Calculated properties

optB86b-vdW run on cubic nickel (Ni) (space group Im-3m, no. 229) finished: cell volume per atom = 10.7 A^3/atom; vs observed: Ni (Fm-3m): volume 10.94 Å³/atom (diffraction)
GFN1-xTB (tight binding) run on rhombohedral ordered Hf0.2Ti0.8N (space group R-3m, no. 166), uniaxial [11-20] strain of +1.5% finished: cell volume per atom = 9.4 A^3/atom
WC run on rhombohedral ordered Sc0.75In0.25N (space group R-3m, no. 166), uniaxial [1-100] strain of -1.5% finished: cell volume per atom = 11.5 A^3/atom
DFT-r2SCAN run on Pb3Nb2SnO9 (space group Pm) finished: cell volume per atom = 15.6 A^3/atom